AsPaSe in #129 by MACE-MPA-0 (machine-learned potential) => cell volume per atom 22.3 Å³ per atom
kesterite-type Cu2Se4SnZn by SOGGA => cell volume per atom 22.4 Å³ per atom; vs experimental value: Cu2Se4SnZn (I-42m): volume = 22.93 Å³/atom (diffraction)
δ-Al3Ni2 in #164 by PBEsol+DMFT => maximum dynamically screened moment of a d shell in the paramagnetic state 0.031 μB, largest instantaneous d-shell magnetic moment 0.937 μB, quasiparticle mass renormalization 1.101
O2Sc in #225 by vdW-DF2 => cell volume per atom 11.5 Å³ per atom